formula, space group, case, theory, remark, result, observed
Nb1 Pd1 Se6 Ta1, -, 2D form, LDA, -, enthalpy of formation -0.67 eV atom⁻¹, -
Fe6CoPd, Amm2, +1.5% shear strain between [100] and [010], EAM (force field), -, strain energy 0.976 meV per atom; shearing stress (τ) 1.748 GPa, -
Ag1 Fe1 In1 Pd1, F-43m, -, PBEsol, -, mean atomic volume 15.9 Å^3/atom, -
Mg1 O2 Sn1, P4/nmm, -, LDA, doubtful: it includes the strain energy of another functional's geometry, enthalpy of formation -1.82 eV atom⁻¹, -
WZ GaAs, -, -, GW (G0W0@PBE), -, computed minimum direct band gap 0.907 eV, "GaAs (zincblende, F-43m): band gap = 1.42 eV (297 K, earlier measurement quoted from literature)"
Hf1 Si4 W1 Zr2, Pm, -, PET-OMat-S (machine-learned potential), without LO-TO splitting, highest optical phonon frequency at Γ 406 cm-1, -
C3 Hf2 N2 Nb1 Zr2, Imm2, -3% biaxial strain in the (100) plane, r2SCAN, -, longest N bond length in the first coordination shell 2.328 angstrom; strain component in the direction normal to (100) 1.761 %, -
B1 In1 P2, P3m1, -, MACE-MPA-0 (machine-learned potential), -, Voigt–Reuss–Hill shear modulus 23.45 GPa; Young's modulus E in the Hill approximation 63.31 GPa; elastic stiffness constant C11 83.99 GPa; elastic stiffness constant C12 40.84 GPa; elastic stiffness constant C13 69.54 GPa; elastic stiffness constant C33 181.7 GPa, -
Al1 As1 Bi1 In1, R3m, -, SevenNet-l3i5 (machine-learned potential), -, elastic stiffness constant C44 12.57 GPa; Poisson's ratio νH in the Hill approximation 0.340; vL (polycrystal) 3.295 km s⁻¹; polycrystalline transverse sound velocity 1.623 km s⁻¹; Debye temperature ΘD from the average sound velocity 171.1 K, -
Mn4 O6 Sr1, P-4m2, -, r2SCAN, -, maximum site-projected spin moment 3.770 Bohr magnetons, -
h-MgO, P63/mmc, at 8 GPa, SevenNet-0 (machine-learned potential), without LO-TO splitting, highest optical phonon frequency at Γ 554 cm-1, "MgO (rocksalt, Fm-3m) at ambient pressure: highest zone-centre phonon = 396 cm⁻¹ (single crystal, 300 K, infrared spectroscopic ellipsometry)"
Er2 Mn12 P7, P-6, -, PBE, -, mean atomic volume 12.7 Å^3/atom, -
MoSeTe, -, "sheet, +2% biaxial strain in its plane", Stillinger-Weber (force field), -, strain energy 9.526 meV per atom; mean normal membrane stress (tension positive) 2.140 N/m, -
Na3LiMn8O16, Pm, -, PBE+U, -, maximum site-projected spin moment 3.860 Bohr magnetons, -
Cd3 Mg1 S2 Se2, P3m1, -, PBEsol, -, lowest zone-center optical phonon frequency (negative if imaginary) 30.40 cm-1, -
Bi1 Mn1 Pb1 Sr1, I4/mmm, -, PBEsol, not the ground state, mean atomic volume 28.5 Å^3/atom, -